DFT results

Compound; Symmetry; System; Theory; Volume [Å³ per atom]; measured
monoclinic ScHf2NbC4; P2/m; -; BEEF-vdW; 12.2; -
trigonal Sn4Zn4S7Se; P3m1; -; r2SCAN+rVV10; 25.8; -
orthorhombic SiCl2F3At; Cmce; under 0.5 GPa pressure; PET-MAD-S 1.6+D3(BJ) (machine-learned potential); 21.8; -
tetragonal ordered Hf0.5Zr0.5B; P4/mmm; -; PBEsol; 14.1; -
rhombohedral Fe2GaAsO6; R3; -; PBE+U; 11.0; -
cubic Laves phase Au2Pb; -; under biaxial strain of -1.5% in the (001) plane; EAM (force field); 20.9; unstrained Au2Pb (Fd-3m): volume = 20.75 Å³/atom (diffraction)
tetragonal NaInGa4Se8; P-42m; -; BLYP; 30.4; -
tetragonal Ru2CoPt4Cu; P4/mmm; -; PBEsol; 13.7; -